## NbW3Mo2 in #38, +2.25% [010] uniaxial strain, lateral dimensions fixed
PBEsol results
remark: doubtful: the k-mesh, or the interpolation on it, may be too coarse
density of states N(E) averaged over approximately EF ± 0.2 eV: 0.448 states/eV per atom

## hexagonal La2O3 in P-3m1, +3% biaxial strain in the (0001) plane, other dimensions held
PET-OMat-S+D3(BJ) (machine-learned potential) results
strain energy: 27.45 meV per atom
average in-plane stress (σxx + σyy)/2 (tensile > 0): 8.410 GPa

## CsSbSe2 in #13
r²SCAN results
calculated VBM–CBM gap: 1.59 eV

## WZ gallium(III) arsenide, +2.4% uniaxial deformation along [0001]
PBEsol results
cell parameter a: 3.975 Å
lattice parameter c: 6.732 Å
ρ: 5.213 g cm⁻³
average nearest-neighbor distance: 2.454 Å
minimum distance from As to its nearest neighbors: 2.454 Å
maximum distance from As to its first-shell neighbors: 2.497 Å
experimental value: unstrained GaAs (F-43m): density = 5.32 g/cm³ (semi-insulating); unstrained GaAs (P63mc): a = 3.989, c = 6.564 Å (powder)

## rutile ferrous fluoride in #136
SevenNet-0 (machine-learned potential) results
softest optical mode frequency at q = 0 (negative if unstable): 79.42 cm-1

## tin(IV) sulfide in #227, (001) in-plane biaxial strain of +1.5%
PBE results
strain energy: 1.970 meV per atom
average in-plane stress (σxx + σyy)/2 (tensile > 0): 0.884 GPa

## Ba2TiNbO6 in #123, +2% [100] uniaxial strain, lateral dimensions fixed
PBE results
DOS at the Fermi level: 0.224 states/eV per atom
strain energy: 4.448 meV per atom
axial stress under uniaxial loading (tensile positive): 5.376 GPa

## ScIn2GaO6 in #146
PBE results
average volume per atom: 12.0 Å^3/atom

## SnSSe in P3m1, on the lattice of GeSSe
PBE+D3(BJ) results
average nearest-neighbor distance: 2.569 Å
mean bond length between the Sn site and its 6 nearest neighbours: 2.584 Å

## In6PAs4Sb in #146
PBE results
E_f: -0.20 eV atom⁻¹

## ZrAl5C6 in #12, +3% shear deformation between [010] and [001]
SevenNet-l3i5 (machine-learned potential) results
strain energy: 2.270 meV per atom
shearing stress: 2.276 GPa

## TiVO4 in #119
PET-OMat-S (machine-learned potential) results
softest optical mode frequency at q = 0 (negative if unstable): 88.59 cm-1

## KBiHf2O6 in P4/mmm
revTPSS results
remark: doubtful: it includes the strain energy of another functional's geometry
E_f: -2.65 eV atom⁻¹

## CdZnTe2 in P3m1, -2.4% biaxial strain in the (0001) plane
HSE06 results
calculated VBM–CBM gap: 1.45 eV

## ScB7N8 in Imm2
MACE-MPA-0 (machine-learned potential) results
remark: doubtful: it includes the strain energy of another functional's geometry
E_f: -0.80 eV atom⁻¹

## VCoSi in #216
AM05 results
calculated smallest direct gap: 1.036 eV